Computed values

Compound; Symmetry; Case; measured; Functional; Remark; Result
zinc-blende AlP; F-43m; -; -; LDA; -; hole eff. mass (directional harmonic avg.) 0.335 m_0
Mg2BaP2; No. 164; in the BaCd2P2 lattice; -; PBEsol; -; "average nearest-neighbor distance ⟨d_NN⟩ 2.747 Å; average Mg-site bond length (4 nearest neighbors) 2.632 Å"
2H-carborundum; No. 186; biaxial ε_∥ = -1.6%, (11-20) plane; unstrained SiC (P63mc): volume = 10.34 Å³/atom (diffraction); MEAM (force field); -; V/N 10 Å³/atom
Al5RhMo2; No. 123; -; -; PET-OMat-S (machine-learned potential); -; lowest zone-center optical phonon frequency (negative if imaginary) 86.98 cm-1
L12 scandium trialuminide; -; -; bulk modulus = 99 GPa (L1_2, 298 K); PET-OMat-S (machine-learned potential); -; B_0 83 GPa
YRbS2; No. 166; biaxial ε_∥ = -2%, (0001) plane; -; PBEsol on HSE06 bands+SOC; -; "isotropically averaged electron mobility μ_e at room temperature 40.16 cm2/V·s; average electron mobility μ_e parallel to the strain plane at room temperature 44.43 cm2/V·s; μ_e,⊥(300 K) along the strain-plane normal 31.60 cm2/V·s"
TiMo2B6; R-3m; -; -; PBE; -; "near-Fermi-level density of states (DOS, window half-width ≈ 0.4 eV) 0.410 states/eV per atom; modulus of rigidity (Hill average) 184.4 GPa; modulus of elasticity (Hill average) 453.7 GPa; highest Γ-point phonon frequency of the simulation cell 877.4 cm-1; alloy formation enthalpy from the P6/mmm parent compounds MoB2 and TiB2 -26.61 meV per atom; Poisson's ratio ν_H in the Hill approximation 0.230"
hcp Y; P63/mmc; -; -; PBEsol; doubtful: the k-mesh, or the interpolation on it, may be too coarse; near-Fermi-level density of states (DOS, window half-width ≈ 0.2 eV) 1.942 states/eV per atom